DFT results

Crystal  Symmetry  Case  Functional  Calculated band gap [eV]  measured
LiNbO3-type ZnSnO₃  -  -  WC  0.98  band gap = 3.4 eV
Zn2NBr  Pna21  (100) surface, 12.4 Å film  hybrid DFT (HSE06)  2.75  bulk Zn2NBr (Pna21): band gap = 3.28 eV